DFT results

Within r2SCAN+U+rVV10, CrLiPO4 in Fdd2, no. 43 is found to have an average volume per atom of 10.4 Å^3/atom.

Within GGA-PBEsol, BiRbCs2F6 in R3, no. 146 is found to have an average volume per atom of 24.3 Å^3/atom. Experiment gives BiRbCs2F6 (Fm-3m) a volume of 22.96 Å³/atom (diffraction).